{"formula": "Rb₂Sn₂O₃", "sg": "R3̄m, No. 166", "xc": "PBE", "remark": "without LO-TO splitting", "maximum zone-center phonon frequency (no LO-TO splitting) [cm-1]": 640}
{"formula": "Mg₂TiGeO₆", "sg": "R3, No. 146", "xc": "MACE-MPA-0 (machine-learned potential)", "remark": "without LO-TO splitting", "maximum zone-center phonon frequency (no LO-TO splitting) [cm-1]": 684}
{"formula": "Mo2S2SeTe", "sg": "P3m1", "case": "-2% uniaxial strain along [0001]", "xc": "PET-MAD-S 1.6+D3(BJ) (machine-learned potential)", "remark": "without LO-TO splitting", "maximum zone-center phonon frequency (no LO-TO splitting) [cm-1]": 433}
{"formula": "rutile SnO2", "sg": "P42/mnm", "case": "-3% uniaxial strain along [001]", "experiment": "unstrained SnO2 (rutile, P42/mnm): highest zone-centre phonon 777 cm⁻¹ (single crystal, B2g mode)", "xc": "rigid-ion Morse (force field)", "remark": "without LO-TO splitting", "maximum zone-center phonon frequency (no LO-TO splitting) [cm-1]": 865}
{"formula": "zincblende Si₀.₅Ge₀.₅", "sg": "F4̄3m, No. 216", "experiment": "Si0.5Ge0.5 (diamond-type random alloy, Fd-3m): highest zone-centre phonon 490 cm⁻¹ (film, 300 K, Raman scattering)", "xc": "AM05", "remark": "without LO-TO splitting", "maximum zone-center phonon frequency (no LO-TO splitting) [cm-1]": 411}
{"formula": "Ir2PtNi", "sg": "P3m1", "xc": "PET-OMat-S (machine-learned potential)", "remark": "without LO-TO splitting", "maximum zone-center phonon frequency (no LO-TO splitting) [cm-1]": 242}
{"formula": "VWC2", "sg": "Pmm2", "xc": "PBE", "remark": "without LO-TO splitting", "maximum zone-center phonon frequency (no LO-TO splitting) [cm-1]": 632}
{"formula": "spinel TiS₂", "case": "under 6 GPa pressure", "xc": "PBE", "remark": "without LO-TO splitting", "maximum zone-center phonon frequency (no LO-TO splitting) [cm-1]": 400}
{"formula": "Fe2Mn", "sg": "P-3m1", "xc": "MEAM (force field)", "remark": "not the ground state; without LO-TO splitting", "maximum zone-center phonon frequency (no LO-TO splitting) [cm-1]": 225}
{"formula": "rocksalt MgS", "sg": "Fm3̄m, No. 225", "experiment": "highest zone-centre phonon 240 cm⁻¹ (infrared spectroscopy)", "xc": "PBE", "remark": "without LO-TO splitting", "maximum zone-center phonon frequency (no LO-TO splitting) [cm-1]": 224}
{"formula": "AlN", "experiment": "AlN (F-43m): highest zone-centre phonon 646 cm⁻¹ (film, infrared spectroscopic ellipsometry)", "xc": "PBEsol", "remark": "without LO-TO splitting", "maximum zone-center phonon frequency (no LO-TO splitting) [cm-1]": 718}
{"formula": "CsCuZrN₂", "sg": "P4̄m2, No. 115", "xc": "PET-MAD-S 1.6 (machine-learned potential)", "remark": "without LO-TO splitting", "maximum zone-center phonon frequency (no LO-TO splitting) [cm-1]": 532}
{"formula": "Ta₆HfSiC₄", "sg": "P6̄m2, No. 187", "xc": "MACE-MPA-0 (machine-learned potential)", "remark": "without LO-TO splitting", "maximum zone-center phonon frequency (no LO-TO splitting) [cm-1]": 586}
{"formula": "CuInSe₂", "sg": "P4̄m2, No. 115", "case": "(001) in-plane biaxial strain of -2%", "experiment": "unstrained CuInSe2 (I-42d): highest zone-centre phonon 212 cm⁻¹ (unpolarised far-infrared reflectivity)", "xc": "PBEsol+D3", "remark": "without LO-TO splitting", "maximum zone-center phonon frequency (no LO-TO splitting) [cm-1]": 228}
{"formula": "ordered Mo₀.₅W₀.₅O₃", "sg": "P4/mmm, No. 123", "case": "(001) in-plane biaxial strain of +1%", "xc": "r2SCAN", "remark": "without LO-TO splitting", "maximum zone-center phonon frequency (no LO-TO splitting) [cm-1]": 962}
{"formula": "marcasite-type RuAs₂", "sg": "Pnnm, No. 58", "case": "(001) in-plane biaxial strain of +0.8%", "xc": "PBEsol", "remark": "without LO-TO splitting", "maximum zone-center phonon frequency (no LO-TO splitting) [cm-1]": 298}